We ran WC on the (100) surface of β-GaAlO3 in C2/m (17.7 Å film) and found that its VBM depth below vacuum is 7.0 eV.

When a (11$\bar{2}$0)-cut slab of AlBN$_2$ (thickness: approx. 7 Å, indexing: ordered cell, substitution: Sc for outermost Al) is calculated with GGA-PBEsol, the computed minimum direct band gap is 2.009 eV.

When a (100)-cut slab of Pd$_2$PtCo$_3$O$_6$ (thickness: approx. 13 Å, indexing: ordered cell, substitution: Se for outermost O) is calculated with r²SCAN, the work function is 5.1 eV.

When Ga$_4$AsPSb$_2$ in Pm is calculated with MACE-MPA-0+D3(BJ) (machine-learned potential), the G$_{VRH}$ is 34.06 GPa, the isotropic Young's modulus in the Voigt–Reuss–Hill (VRH) scheme is 87.31 GPa, the ω$_{max}$(Γ) of the simulation cell is 347.6 1/cm, the Ga$_2$AsSb–Ga$_2$PSb mixing energy (Pmc21 endmembers as reference) is 0.975 meV atom⁻¹, the Poisson's ratio ν$_H$ in the Hill approximation is 0.282 and the H$_V$ (empirical estimate) is 5.142 GPa.

We ran GGA-PBEsol on the (111) face of A15 W (slab thickness = 5.5 Å) and found that its work function is 4.4 eV. Measurements on W (bcc, Im-3m) find a work function of 4.4 eV (single crystal, (111) face, thermionic emission).

We ran GGA-PBEsol on the (11$\bar{2}$0) face of WSiC$_2$ in P3m1 (slab thickness = 6.2 Å) and found that its VBM depth below vacuum is 4.6 eV.

We ran PBEsol+U on a neutral interstitial boron atom in CsMnSb in P4/nmm (24-atom simulation cell) (remark: doubtful: the moment doesn't fit the electron count, so bands are partly filled on this k-mesh) and found that its net spin magnetisation per cell is 0.559 μB and its largest single-site spin moment (m$_{max}$) is 4.361 μB.

When a neutral arsenic-on-gallium antisite defect in GaAl$_2$PAs$_2$ in P3m1 (24-atom supercell, elemental reference states) is calculated with GGA-PBEsol (remark: doubtful), the E$_f$ is 2.0 eV.

We ran SCAN on a neutral Sn-on-Te antisite (SnTe) (site 2 of 2) in Sn2SSeTe2 in P3m1 (pure-element reservoirs, 24-atom supercell) (remark: doubtful: it includes the strain energy of another functional's geometry) and found that its E$_f$ is 0.0 eV.

We ran r²SCAN on a carbon atom occupying a nitrogen lattice site in wurtzite AlN (doped with 4.17% carbon) and found that its a is 3.119 angstrom, its unit-cell edge length c is 4.966 angstrom, its avg. dopant–NN distance (4 neighbors) is 1.961 angstrom and its ΔV$_{atom}$/V$_{atom}$ is 0.740 %.

When the (110) face of SrCa in P4/mmm (slab thickness = 11.5 Å) is calculated with AM05, the work function is 2.5 eV.

We ran MACE-MPA-0 (machine-learned potential) on the (110) face of CdPdO$_2$ in Pmna (slab thickness = 5.3 Å) and found that its surface energy per unit area is 1.0 J/m2.

When the (110) face of Pt$_2$AgZn in P4/mmm (slab thickness = 4.0 Å) is calculated with GGA-PBEsol, the work function is 5.2 eV.

We ran DFT-LDA on the (101) surface of tetragonal InTe in I4/mcm (11.1 Å film) and found that its VBM depth below vacuum is 4.8 eV.

We ran r²SCAN+D3(BJ) on a neutral F interstitial in TiMoS2Se2 in P3m1 (24-atom cell) and found that its average DOS within approximately ±0.4 eV of the Fermi level is 0.212 states/eV per atom.

When a bismuth atom occupying a selenium lattice site (site 1 of 2) in Cd$_3$S$_2$Se in Cm (doped with 16.7% bismuth) is calculated with GGA-PBEsol, the computed electronic gap between occupied and empty levels is 0.000 eV.

When GaAlPSb in R3m is calculated with GGA-PBEsol, the lowest zone-centre optic mode frequency (negative when imaginary) is 51.47 1/cm.

When the (100) face of Fe$_2$CoNi in I4/mmm (slab thickness = 5.5 Å) is calculated with GGA-PBE, the average DOS within approximately ±0.2 eV of the Fermi level is 1.261 states/eV per atom, the spin polarisation in the vicinity of the Fermi level is -77.05 % and the largest single-site spin moment (m$_{max}$) is 2.932 μB.

When a two-dimensional structure of CdI2-type PtO$_2$ (1L) is calculated with r²SCAN+D3(BJ), the electron affinity χ is 5.3 eV.

When a two-dimensional structure of 1T-SnSSe (2 layers thick) is calculated with DFT-LDA, the computed minimum direct band gap is 1.139 eV.

We ran GGA-PBEsol on the (001) face of hübnerite (MnWO4) (10.0-Å-thick slab) and found that its VBM depth below vacuum is 5.3 eV.

When 1T-HfSe$_2$ in P$\bar{3}$m1 is calculated with HSE06@PBE, the computed minimum direct band gap is 2.261 eV. Experiment gives HfSe2 (P-3m1) a smallest direct gap of 2.02 eV (1T, reflectivity).

We ran GGA-PBE on the (110) face of C49 ZrSi$_2$ (slab thickness = 3.6 Å) (remark: doubtful: it includes the strain energy of another functional's geometry) and found that its surface energy per unit area is 1.9 J/m2.

We ran GGA-PBEsol on an indium atom occupying a germanium lattice site in GeSi$_7$ in Amm2 (on 1 of 4 sublattice sites) and found that its computed electronic gap between occupied and empty levels is 0.000 eV.